Computed values

Q: What does HSE06 give for orthorhombic Dy2(CN2)NCl [Cmmm] (remark: 4f levels left out)?
A: The calculated electronic band gap is 2.87 eV.

Q: What does r²SCAN+U give for rhombohedral MgMnGe2O6 [R3] (remark: without LO-TO splitting)?
A: The maximum zone-center phonon frequency (no LO-TO splitting) is 705 1/cm.

Q: What does r²SCAN+U+rVV10 give for trigonal HfVCl6 [P-31c]?
A: The volume per atom is 24.5 Å³/atom.

Task: estimate the AMSET without the carriers' screening of phonons (r²SCAN's bands fitted to HSE06's, with spin-orbit coupling) result for ZnAlSbTe [Pmn21] (temperature: 600, bands: hse06, carriers: holes, doping: 19).
Answer: Seebeck coefficient calculated with AMSET at 600 K and a hole concentration of 10¹⁹ cm⁻³ 352 μV/K, maximum p-type power factor at 600 K from AMSET 16.4 μW/(cm K²), maximum p-type power factor along the best axis at 600 K from AMSET 19.5 μW/(cm K²), AMSET p-type PF_best/PF_worst at 600 K and the optimal doping for the best axis 1.5 and dimensionless figure of merit at 600 K, optimized over hole concentration, for an assumed phonon thermal conductivity 0.65

Q: What does the Boltzmann equation for a metal (on r²SCAN's electron-phonon coupling, with PBEsol's spin-orbit correction) give for trigonal RhAuBi2 [P-3m1]?
A: The electronic mean free path ℓ at T = 300 K from r²SCAN, with any spin–orbit coupling correction included is 4.9 nm, the phonon-limited electrical resistivity at 300 K (r2SCAN, including any spin-orbit correction) is 26.76 uOhm cm, the ρ(300 K) for 8 nm × 8 nm wire (r2SCAN, SOC-corrected where applicable) is 34.2 uOhm cm, the Drude relaxation time at 300 K is 6.6 fs, the r2SCAN electrical resistivity anisotropy ratio (max/min, including any SOC correction) is 1.99 and the r2SCAN electron-phonon resistivity at 300 K in the lowest-resistivity direction, including any SOC correction is 22.33 uOhm cm.

Task: estimate the r2SCAN result for Ca4ZnFe3Si8O24 [P2].
Answer: attenuation length at a wavelength of 30.4 nm from time-dependent DFT 15.2 nm, attenuation length at a wavelength of 58.4 nm from time-dependent DFT 7.0 nm, reflectivity at 30.4 nm (TDDFT) 1.76 % and reflectivity at 58.4 nm (TDDFT) 12.7 %

Q: What does HSE06 give for tetragonal Zn2SnSiP4 [I-4] (temperature: 300)?
A: The HSE06 κph(300 K) along the crystallographic c axis from the Peierls–Boltzmann equation is 25.61 W m⁻¹ K⁻¹.

Task: estimate the r²SCAN+rVV10 result for tetragonal MnAl3 [I4/mmm].
Answer: bulk modulus B 83 GPa

Q: What does r2SCAN give for monoclinic Mg2RuSi2 [C2/m]?
A: The volume per atom is 16.4 Å³/atom.

Task: estimate the r2SCAN result for orthorhombic Pd5Ga3 [Pbam].
Answer: r2SCAN electron-phonon resistivity at 300 K in the lowest-resistivity direction, including any SOC correction 29.65 uOhm cm

Task: estimate the r2SCAN result for Ti5Si3C [P63/mcm].
Answer: bulk modulus B 161 GPa

Q: What does Boltzmann equation in r²SCAN+rVV10 give for tetragonal CuIn2AsTe2 [I-4m2]?
A: The off-diagonal fraction κOD/κL at 300 K (BTE, r2SCAN) is 0.89 %, the lattice thermal conductivity anisotropy ratio κ_max/κ_min at 300 K (BTE, r2SCAN) is 1.48, the lowest directional κL at 300 K (r2SCAN, phonon BTE) is 6.61 W m⁻¹ K⁻¹, the r2SCAN Boltzmann-equation mean phonon linewidth relative to frequency at 300 K is 1.36 %, the direction-averaged lattice contribution to the thermal conductivity at 300 K from Boltzmann transport theory at the r2SCAN level is 8.74 W m⁻¹ K⁻¹ and the average lattice thermal conductivity at 300 K for a grain size of 20 nm (r2SCAN+rVV10) is 2.09 W m⁻¹ K⁻¹.

Q: What does HSE06 give for orthorhombic InAsO4 [Cmcm]?
A: The formation enthalpy is -1.46 eV per atom.
As measured, InAsO4 (phase not stated) has a formation enthalpy of -233.8 kcal/mol, or -1.69 eV/atom (298 K).

Q: What does r²SCAN, without spin-orbit coupling, over all directions give for Cu3TaTe2Se2 [Cmm2]?
A: The average electron effective mass is 1.05 m₀.

Q: What does r2SCAN give for marcasite-type RuSb2?
A: The calculated electronic band gap is 0.15 eV.
In the lab, it shows a band gap of 0.29 eV (marcasite, single crystal, electrical resistivity).

Q: What does isotropic Eliashberg theory in r²SCAN give for orthorhombic Ba3ZnGa [Cmcm]?
A: The Tc (isotropic Migdal–Eliashberg) is 0.0 K.

Task: estimate the r²SCAN, at 300 K with vibrations result for CaBe2N2 [I4/mcm].
Answer: V(300 K) from r2SCAN with phonon contributions 10.66 Å³/atom
Experimentally, it has a volume of 10.64 Å³/atom (diffraction).

Q: What does HSE06 give for monoclinic Ag2InGaTe2Se2 [C2]?
A: The calculated electronic band gap is 1.11 eV.

Q: What does r²SCAN+rVV10 give for rhombohedral Mg2TeSe [R3m]?
A: The net spin moment is 0.00 Bohr magnetons per atom.

Task: estimate the r2SCAN result for CaYIn [P63/mmc].
Answer: bulk modulus B 45 GPa

Task: estimate the r2SCAN result for the (01-15) surface of Zr2NiAl3 [R-3m].
Answer: specific surface energy 2.02 J/m²

Task: estimate the r²SCAN+U result for Mn2FeO5 [Cmcm].
Answer: bulk modulus B 167 GPa

Q: What does HSE06 give for orthorhombic PbTi2SnO6 [Amm2]?
A: The calculated electronic band gap is 2.48 eV.

Q: What does r2SCAN give for Nb6InSb [Pm-3]?
A: The bulk modulus B is 169 GPa.

Q: What does HSE06 give for elpasolite Rb2NaCuF6 (temperature: 300)?
A: The fraction of the scattering of heat-carrying phonons arising from four-phonon (4ph) processes in an HSE06 Boltzmann transport calculation at 300 K is 23.9 % and the HSE06 BTE mean free path Λ50 at 50% thermal conductivity accumulation at 300 K is 19.8 nm.

Q: What does r2SCAN give for Nb3In [Pm-3n]?
A: The volume per atom is 18.7 Å³/atom.
Experimentally, it has a volume of 18.64 Å³/atom (diffraction).

Q: What does r²SCAN+rVV10 give for GaAl2P3 [P3m1]?
A: The modulus of rigidity (G) is 53 GPa and the modulus of elasticity is 133 GPa.

Q: What does r²SCAN, from the optical spectrum give for cubic Cu2ZrIn [Fm-3m]?
A: The Drude plasma energy ħω_p is 5.22 eV.

Q: What does r²SCAN+rVV10 give for AgHgO2 [P21/c]?
A: The formation enthalpy is -0.30 eV per atom.

Q: What does r2SCAN give for cubic MgSc2O4 [Fd-3m]?
A: The volume per atom is 11.9 Å³/atom.

Task: estimate the r2SCAN result for the cubic TiVTc2 (3 1 1) surface [Fm-3m].
Answer: specific surface energy 3.20 J/m²

Task: estimate the the Boltzmann equation for a metal (r²SCAN, scaled by Ziman's formula, with PBEsol's spin-orbit correction) result for rhombohedral Nb3Mo3SnSi [R3].
Answer: phonon-limited resistivity at 77 K from the Ziman formula (r2SCAN, including any spin-orbit correction) 6.68 uOhm cm